{"formula": "BaBiO2I", "sg": "Cmcm", "expt.": "a = 6.049, b = 14.022, c = 5.821 Å (diffraction, on the paper's own axes)", "xc": "HSE06 hybrid DFT", "density ρ [g cm⁻³]": 6.551, "average nearest-neighbor distance [angstrom]": 2.578, "lattice constant a [angstrom]": 6.090, "lattice constant b [angstrom]": 14.42, "cell length c [angstrom]": 5.832}
{"formula": "SrAuO2", "sg": "R-3m", "xc": "r2SCAN meta-GGA", "density ρ [g cm⁻³]": 6.609, "average nearest-neighbor distance [angstrom]": 2.061, "Sr–neighbour distance averaged over the 6 closest atoms [angstrom]": 2.507}
{"formula": "Rb2YScSe3S", "sg": "Pm", "xc": "HSE06 hybrid DFT", "density ρ [g cm⁻³]": 4.203, "average nearest-neighbor distance [angstrom]": 2.883, "lattice constant a [angstrom]": 7.071, "lattice constant b [angstrom]": 4.085, "cell length c [angstrom]": 8.207, "angle β between the conventional lattice vectors a and c [degrees]": 107.0}
{"formula": "Cd2PbS2Te", "sg": "I-4m2", "xc": "HSE06 hybrid DFT", "density ρ [g cm⁻³]": 5.388, "average nearest-neighbor distance [angstrom]": 2.681, "lattice constant a [angstrom]": 4.475, "cell length c [angstrom]": 19.20, "average of the 4 shortest interatomic distances from the Pb site [angstrom]": 2.849}
{"formula": "SrAl2O4 (strontium aluminate)", "sg": "Pnma", "xc": "r2SCAN meta-GGA", "density ρ [g cm⁻³]": 4.803, "average nearest-neighbor distance [angstrom]": 1.998, "lattice constant a [angstrom]": 9.231, "lattice constant b [angstrom]": 2.906, "cell length c [angstrom]": 10.60, "average of the 8 shortest interatomic distances from the Sr site [angstrom]": 2.501}
{"formula": "Y2Ag4Ga3Si", "sg": "Amm2", "xc": "r2SCAN meta-GGA", "density ρ [g cm⁻³]": 7.312, "average nearest-neighbor distance [angstrom]": 2.615, "lattice constant a [angstrom]": 5.983, "lattice constant b [angstrom]": 5.960, "cell length c [angstrom]": 10.78, "Si–neighbour distance averaged over the 5 closest atoms [angstrom]": 2.528}
{"formula": "ScBiAs2O8", "sg": "Pnc2", "xc": "r2SCAN meta-GGA", "density ρ [g cm⁻³]": 6.175, "average nearest-neighbor distance [angstrom]": 1.802, "lattice constant a [angstrom]": 5.122, "lattice constant b [angstrom]": 4.794, "cell length c [angstrom]": 11.65, "Bi–neighbour distance averaged over the 8 closest atoms [angstrom]": 2.450}
{"formula": "Hf2N2O", "sg": "I4/mmm", "xc": "r2SCAN meta-GGA", "density ρ [g cm⁻³]": 7.767, "average nearest-neighbor distance [angstrom]": 2.016, "lattice constant a [angstrom]": 3.981, "average of the 5 shortest interatomic distances from the Hf site [angstrom]": 2.094}
{"formula": "LiBeP", "sg": "P63/mmc", "expt.": "LiBeP (anti-PbFCl type, P4/nmm): density = 1.98 g/cm³", "xc": "r2SCAN meta-GGA", "density ρ [g cm⁻³]": 2.247, "average nearest-neighbor distance [angstrom]": 2.378, "lattice constant a [angstrom]": 3.918, "cell length c [angstrom]": 5.217, "average of the 12 shortest interatomic distances from the Be site [angstrom]": 2.611}
{"formula": "Ta4NiAl", "sg": "I422", "xc": "r2SCAN meta-GGA", "density ρ [g cm⁻³]": 13.78, "average nearest-neighbor distance [angstrom]": 2.608, "lattice constant a [angstrom]": 6.273, "cell length c [angstrom]": 4.957, "average of the 15 shortest interatomic distances from the Ta site [angstrom]": 3.032}
{"formula": "InSb2AlP3As", "sg": "Amm2", "xc": "DFT (PBEsol)", "density ρ [g cm⁻³]": 4.882, "average nearest-neighbor distance [angstrom]": 2.524, "lattice constant a [angstrom]": 3.877, "lattice constant b [angstrom]": 8.677, "cell length c [angstrom]": 11.19, "In–neighbour distance averaged over the 4 closest atoms [angstrom]": 2.640}
{"formula": "Ga4P3Bi", "sg": "P-43m", "xc": "r2SCAN meta-GGA", "density ρ [g cm⁻³]": 5.297, "average nearest-neighbor distance [angstrom]": 2.433, "lattice constant a [angstrom]": 5.668, "average of the 4 shortest interatomic distances from the Bi site [angstrom]": 2.604}